Mg3Ca4 (21-31) surface (R-3) by DFT-r2SCAN → surface energy σ 0.64 J/m²
Li2TeO4 (P4122) by DFT-HSE06 → calculated minimum vertical gap between the valence and conduction bands 4.47 eV
X2-Lu2SiO5 by DFT-HSE06 → calculated VBM–CBM gap 6.25 eV; vs expt.: optical gap 6.6 eV (8 K)
olivine MgLiAsO4 by G0W0@r²SCAN → calculated E_g (G0W0) 7.32 eV
NbHfNa3Si3O12 (11-1) surface (Cc) by r²SCAN+rVV10 → surface energy σ 1.07 J/m²
alpha-As4S4 by r²SCAN+rVV10 → volume 24.7 Å³ per atom; vs expt.: volume 24.97 Å³/atom (293 K, diffraction)
Tb3GeSe2 (Immm) by DFT-r2SCAN → volume 24.7 Å³ per atom
BiNiYO (P4/nmm) by DFT-r2SCAN → volume 18.9 Å³ per atom
calcite-type InBO3, point defect V_O[0] by r²SCAN with the RPA's correction → RPA-corrected oxygen vacancy formation energy 6.10 eV
GaMgAgTe3 (Cm) by HSE06+D3 → magnetic moment per atom 0.00 μB/atom
perovskite ScYO3 by evGW0 → calculated VBM–CBM gap 7.49 eV; vs expt.: ScYO3 (phase not stated): band gap 5.8 eV (film, co-sputtered on Ge)
MgCaSrP2 (Cmc21), point defect Al_i by r²SCAN+rVV10, against HSE06's band edges → donor ionisation energy (E_C − E_D) 0.48 eV, trap depth of the deepest defect level, relative to the nearest band edge 0.53 eV